| Formula | Symmetry | Functional | Result | expt. |
|---|---|---|---|---|
| PbZrCl<sub>6</sub> | C2/m, #12 | r²SCAN+rVV10 shifted to the HSE06 gap | RI (long-wavelength limit) 1.99; high-frequency dielectric constant 3.95; real part of the complex refractive index at 589 nm 2.06; birefringence Δn at long wavelengths 0.146; Δn at 589 nm 0.180; Abbe number 18 | - |
| CdVO<sub>3</sub> | Pnma, #62 | r²SCAN + SOC | net spin magnetization 0.17 T | net moment = 0.2 μB/atom (roughly, at 2 K, by SQUID magnetometry, on a polycrystal) |
| Cu<sub>6</sub>InAl | Pmm2, #25 | DFT-r2SCAN | plasma frequency 8.02 eV; Fermi velocity v<sub>F</sub> (rms) 10.1 ×10⁵ m/s; resistivity–mean free path product (ρλ) 8.07 ×10⁻¹⁶ Ω m²; lowest Drude plasma frequency 7.44 eV; largest intraband plasma frequency 8.71 eV; ρ × λ (best axis) 7.26 ×10⁻¹⁶ Ω m² | - |
| Sc<sub>6</sub>PdSn<sub>2</sub> | P-62m, #189 | DFT-r2SCAN | DOS at E<sub>F</sub> with SOC 0.69 per eV per atom | - |
| GdRuO4 | C2/c | DFT-r2SCAN | 2p-projected electron count per O site in the occupied bands 4.8; VBM-referenced center of mass of the occupied O 2p partial DOS -3.30 eV | - |
| NiCuSn<sub>2</sub> | P2<sub>1</sub>/m, #11 | DFT-r2SCAN | magnitude of the Cu quadrupole coupling constant 21.1 MHz; highest ν<sub>NQR</sub>(Cu) 11.0 MHz | - |
| Ti2NbIn | Cmcm | DFT-r2SCAN | 3d-projected electron count per Ti site in the occupied bands 2.8; band center ε_3d − E<sub>F</sub> of occupied Ti states -1.20 eV; 4d-projected electron count per Nb site in the occupied bands 4.5; band center ε_4d − E<sub>F</sub> of occupied Nb states -1.35 eV; 5s-projected electron count per In site in the occupied bands 1.2; band center ε_5s − E<sub>F</sub> of occupied In states -6.20 eV | - |
| Li<sub>2</sub>O<sub>2</sub> | P4<sub>2</sub>/mnm, #136 | r²SCAN + SOC | valence-band spin splitting 0.00 meV; valence-band spin-splitting strength α<sub>v</sub> 0.00 eV Å; SOC-induced conduction-band spin splitting 0.00 meV; spin-splitting parameter α of the conduction band 0.00 eV Å | - |